Simulation summary

At the DFT-PBEsol level, cesium tribromocuprate(II) (I4/mmm, No. 139) shows a theoretical widest gap near the Fermi level of 1.951 eV and a theoretical gap between filled and empty levels of 0.121 eV. Experimentally, CsCuBr3 (orthorhombic, face-sharing octahedral dimers, C2221) has a band gap of 1.8 eV (powder, 300 K, diffuse reflectance UV-Vis).
According to DFT-HSE06, a substitutional Ra impurity at the Rb site (Ra_Rb) in α-rubidium azide (substituted fraction x = 1/8) has a theoretical widest gap near the Fermi level of 4.954 eV and a theoretical gap between filled and empty levels of 0.000 eV.